At the DFT-r2SCAN level, AuFeOS (space group R3m) (under biaxial strain of +2.4% in the (0001) plane) shows a maximum atom-resolved spin moment of 2.067 μ_B.
According to PBE+U, Pb5ZrMn4O15 (space group Pmm2) has a maximum atom-resolved spin moment of 3.330 μ_B.
When MgFe2O4 (spinel, Fd-3m) is measured, the ordered moment is 3.89 μB (for Fe, Fe3+ on tetrahedral A site, 14 mol% Mg on A sites, neutron diffraction). At the WC level, MgFe2O4 (space group I41/amd) (-0.8% uniaxial strain along [100]) shows a maximum atom-resolved spin moment of 3.857 μ_B.
At the PBE+U level, KMnP3O9 (space group P-6c2) shows a maximum atom-resolved spin moment of 4.670 μ_B.
According to optB88-vdW, NaFeSn2O6 (space group C2/c) (+1.6% (001) biaxial strain, out-of-plane dimension fixed) (remark: not the ground state) has a maximum atom-resolved spin moment of 4.023 μ_B.
At the DFT-PBE level, Cr2Fe2Zr2Si5 (space group Ibam) shows a maximum atom-resolved spin moment of 1.490 μ_B.
At the HSEsol level, AuInCr4S8 (space group F-43m) shows a maximum atom-resolved spin moment of 2.798 μ_B.
At the PBE+U level, RbLiVO3 (space group Cmcm) shows a maximum atom-resolved spin moment of 1.050 μ_B.
When unstrained Cr2O3 (R-3c) is measured, the ordered moment is 2.76 μB (for Cr, extrapolated to 0 K). At the PBE+U level, α-chromia (uniaxial [11-20] strain of +2.25%) shows a maximum atom-resolved spin moment of 2.918 μ_B.
At the DFT-PBE level, Nb3TiO8 (space group C2/m) (under biaxial strain of -3% in the (001) plane) (remark: doubtful) shows a maximum atom-resolved spin moment of 0.073 μ_B.
At the DFT (LDA) level, MgCr2Te4 (space group Fd-3m) (under an applied pressure of 5 GPa) shows a maximum atom-resolved spin moment of 2.817 μ_B.
According to PBE+U, Sr5Fe2V3O14 (space group P-3m1) has a maximum atom-resolved spin moment of 3.720 μ_B.
According to DFT-r2SCAN, VTeO3F (space group P21/m) has a maximum atom-resolved spin moment of 1.870 μ_B.
According to DFT (LDA), BaPbMn2O6 (space group P-6m2) has a maximum atom-resolved spin moment of 2.583 μ_B.
In experiments on Ni (Fm-3m), the ordered moment is 0.6 μB (for Ni, reduced to saturation at 0 K). According to r2SCAN+rVV10, nickel (remark: doubtful) has a maximum atom-resolved spin moment of 0.288 μ_B.
According to DFT-r2SCAN, K2CuMn3F12 (space group R-3m) has a maximum atom-resolved spin moment of 4.020 μ_B.
According to PBE+U, Na13AgNi2O9 (space group P3) has a maximum atom-resolved spin moment of 1.780 μ_B.
According to DFT-r2SCAN, CrIn2O4 (space group Fd-3m) (remark: not the ground state) has a maximum atom-resolved spin moment of 3.576 μ_B.
According to DFT-r2SCAN, AgFeZrF7 (space group Cmcm) has a maximum atom-resolved spin moment of 3.720 μ_B.
At the DFT-PBE level, Zr3Cr3Si5Sn (space group Immm) shows a maximum atom-resolved spin moment of 0.000 μ_B.
At the DFT-r2SCAN level, La3FePbO8 (space group Cmcm) shows a maximum atom-resolved spin moment of 3.930 μ_B.
At the DFT-PBE level, TiBiAl2O6 (space group R3) shows a maximum atom-resolved spin moment of 0.743 μ_B.
At the PBE+U level, Pt3VO4F3 (space group R3) shows a maximum atom-resolved spin moment of 0.000 μ_B.
According to DFT-HSE06, Cs2NaFeF6 (space group Fm-3m) has a maximum atom-resolved spin moment of 4.340 μ_B.